Simulation summary

ZnSiO₃ (space group Cm, #8), (001) in-plane biaxial strain of +1% by PBEsol => V/N 10.1 Å³/atom [experimental value: unstrained ZnSiO3 (C2/c): volume = 11.05 Å³/atom (diffraction)]
Nb₂MoSi₆ (space group Immm, #71) by PBE => V/N 14.4 Å³/atom
ordered Cd₀.₄Zn₀.₆S₀.₈Se₀.₂ (space group R3m, #160), external pressure of 0.5 GPa by Stillinger-Weber (force field) => V/N 22.2 Å³/atom
Mn₂NiCuSb₂ (space group R3m, #160) by PET-OMat-S (machine-learned potential) => V/N 18.1 Å³/atom
Fe₂Cu₉Bi₂Sb (space group Amm2, #38) by PBE => V/N 15.6 Å³/atom
gamma-Si₃N₄ by r2SCAN => V/N 8.3 Å³/atom [experimental value: Si3N4 (P63/m): volume = 10.39 Å³/atom (200 K, diffraction)]
MgCd₃Zn₂S₆ (space group P3m1, #156), under uniaxial strain of -0.75% in the [1-100] direction by PET-OMat-S (machine-learned potential) => V/N 23.5 Å³/atom
ordered Si₀.₅Sn₀.₅ (space group P6₃mc, #186) by PET-OMAD-S (machine-learned potential) => V/N 26.9 Å³/atom
2H-WS2 (space group P63/mmc) by GFN1-xTB (tight binding) (remark: doubtful: it relaxed to a cell whose proportions differ from the given one's by over 8%) => V/N 17.1 Å³/atom [experimental value: volume = 17.68 Å³/atom (diffraction)]
RuCoSi₄ (space group R-3m, #166), external pressure of 2.5 GPa by PBEsol => V/N 13.4 Å³/atom
Sb₃N₅ (space group Imm2, #44) by r2SCAN => V/N 13.5 Å³/atom
ZrAl₂Pb (space group Pmm2, #25) by PBE => V/N 21.4 Å³/atom